DFT results

According to DFT (LDA), zirconium tin carbide MAX phase (No. 194) has a single-crystal elastic constant C33 of 257 GPa, a single-crystal elastic constant C44 of 102 GPa and a single-crystal elastic constant C66 of 89.8 GPa.

According to DFT (r2SCAN), Tl4CdI6 (P4/mnc) has a theoretical direct gap Eg^dir of 2.50 eV. As measured, Tl4CdI6 (P4/mnc) has a band gap of 2.8 eV (direct).

At the r2SCAN0 level, CrCl3 (C2/m) (on the r2SCAN+U+rVV10 structure) shows a theoretical E_gap of 5.09 eV. Experimentally, it has an optical gap of 3.1 eV (monoclinic layered, optical transmission).

At the rev-vdW-DF2 level, SmCrO3 (Pnma) shows a formation energy per atom of -2.95 eV per atom.

At the DFT (LDA) level, YbP (ytterbium phosphide) (No. 225) shows a lattice constant a of 5.450 angstrom. Measurements on YbP (Fm-3m) find a = 5.555 Å (NaCl type).

According to r2SCANh, Cr2(SO4)3 (R-3) has a formation energy per atom of -1.78 eV per atom. Measurements on it find a formation enthalpy of -695.7 kcal/mol (298 K).

According to rVV10, bixbyite lutetium oxide has a shear modulus of a randomly oriented polycrystal of 68.4 GPa, an isotropic Young's modulus of 179 GPa, an isotropic Poisson ratio ν of 0.304, a single-crystal elastic constant C11 of 229 GPa, a single-crystal elastic constant C12 of 114 GPa and a single-crystal elastic constant C13 of 114 GPa. Experiment gives it a shear modulus of 69.31 GPa (Mn2O3 type, polycrystal, 293 K, 96% dense, resonance), a Young's modulus of 200 GPa (ceramic) and a Poisson's ratio of 0.287 (polycrystal, 95.7% dense, 293 K, sonic resonance).

According to AM05, Ti3SiC2 (titanium silicon carbide) (No. 194) has a net spin moment of 0.00 μ_B/atom.

At the r2SCAN0 level, rock-salt NaBr (Fm-3m) shows a theoretical E_gap of 6.57 eV. When it is measured, the band gap is 7.7 eV (single crystal).

At the vdW-DF-cx level, dhcp lanthanum (No. 194) shows a volume per atom of 33.9 Å^3/atom. In experiments on it, the volume is 37.42 Å³/atom (diffraction).

At the SCAN level, Na2CdGe2S6 (No. 9) shows a volume per atom of 24.1 Å^3/atom. When Na2CdGe2S6 (Cc) is measured, the volume is 23.99 Å³/atom (296 K, diffraction).

According to revPBE, NaCl-type lanthanum phosphide has a lattice constant a of 6.088 angstrom. Measurements on it find a = 6.01 Å (rock-salt).

At the DFT-PBE level, K4Nb2S11 (No. 29) shows a volume per atom of 27.8 Å^3/atom. When K4Nb2S11 (Pca21) is measured, the volume is 25.87 Å³/atom (293 K, diffraction).

At the DFT (r2SCAN) level, rock-salt hafnium nitride shows a lattice constant a of 4.525 angstrom. Experimentally, it has a = 4.518 Å (fcc).

According to r2SCANh, chalcopyrite AgFeSe2 has a formation energy per atom of -0.39 eV per atom.

According to PBE0, monoclinic molybdenum dioxide (No. 14) has a formation energy per atom of -1.92 eV per atom. Experimentally, it has a formation enthalpy of -140 kcal/mol, or -2.02 eV/atom.